| Compound | Symmetry | Case | Theory | Remark | Magnetic moment per atom [Bohr magnetons per atom] | expt. |
|---|---|---|---|---|---|---|
| CuCrO2 | Cmcm | at 3 GPa | DD-r2SCANH | - | 0.00 | - |
| FeTa<sub>5</sub> | P4/mmm | biaxial ε<sub>∥</sub> = -1.2%, (100) plane | HSE | - | 0.09 | - |
| Mn<sub>3</sub>HgSTe<sub>3</sub> | Amm2 | - | PBEsol+SOC | not the ground state | 1.84 | - |
| FeKO<sub>6</sub>Cl | P312 | - | r²SCAN | - | 0.22 | - |
| ordered Co<sub>2</sub>Si<sub>0.5</sub>Ge<sub>0.5</sub> | Imma | keeping the Pd<sub>4</sub>SiGe lattice | GGA-PBEsol | - | 0.70 | - |
| hexagonal iron monogermanide | P6/mmm | biaxial ε<sub>∥</sub> = +3%, (10-10) plane | WC | - | 0.74 | unstrained FeGe (cubic B20, P213): saturation moment per atom 0.5 μB |
| CoAl2Cu | P4/mmm | - | r²SCAN | - | 0.17 | - |
| Al<sub>3</sub>Fe<sub>4</sub>Ge | P4/mmm | - | GGA-PBEsol | - | 0.20 | - |
| NiCu3 | Pm-3m | on the lattice of NiPt3 | r²SCAN | - | 0.00 | - |
| RuCu | P4/mmm | on the lattice of RuIr | GGA-PBEsol | doubtful | 0.05 | - |
| Ir3WO8 | Immm | - | r2SCAN+D3(BJ)-ATM | - | 0.10 | - |
| MnCs<sub>2</sub>Cl<sub>5</sub>Br | I4mm | - | r²SCAN | - | 0.33 | - |
| MoSrF<sub>6</sub> | P312 | under biaxial strain of +1.6% in the (11-20) plane, other dimensions fixed | BLYP | - | 0.25 | - |
| Ba2VO4 | I4/mmm | - | GGA-PBEsol | - | 0.11 | - |
| Pd<sub>5</sub>MnP | P4/mmm | keeping the MnNi<sub>5</sub>P lattice | HSE | - | 0.64 | unstrained Pd5MnP (anti-CeCoIn5-type tetragonal, P4/mmm): saturation moment per atom 0.5714 μB (powder, 2 K, isothermal magnetization) |
| AlNi<sub>7</sub> | I4/mmm | biaxial ε<sub>∥</sub> = +0.75%, (100) plane | GGA-PBEsol | - | 0.32 | - |
| Au<sub>2</sub>RuAg | I-4m2 | - | LDA | - | 0.29 | - |
| VWS4 | Amm2 | on the lattice of NbWS4 | r2SCAN+D3(BJ) | - | 0.16 | - |
| CoCu7 | Fmmm | - | HSE12s | - | 0.00 | - |
| NiIr<sub>2</sub> | P-3m1 | +2% uniaxial deformation along [11-20], cell otherwise fixed | r²SCAN | - | 0.21 | - |
| D019 InNi<sub>3</sub> | - | biaxial ε<sub>∥</sub> = +4.5%, (11-20) plane | r²SCAN | - | 0.29 | - |
| BiErBa<sub>2</sub>O<sub>6</sub> | Fm-3m | - | HSE | - | 0.30 | - |
| VBi<sub>2</sub>CuO<sub>6</sub> | C2/m | keeping the CuBi<sub>2</sub>MnO<sub>6</sub> lattice | HSE | doubtful: a control may not isolate what it is meant to, or may not be quite as described | 0.20 | - |
| K2MnCl4Br2 | I4/mmm | +1.2% biaxial strain in the (001) plane | EV93 | - | 0.33 | - |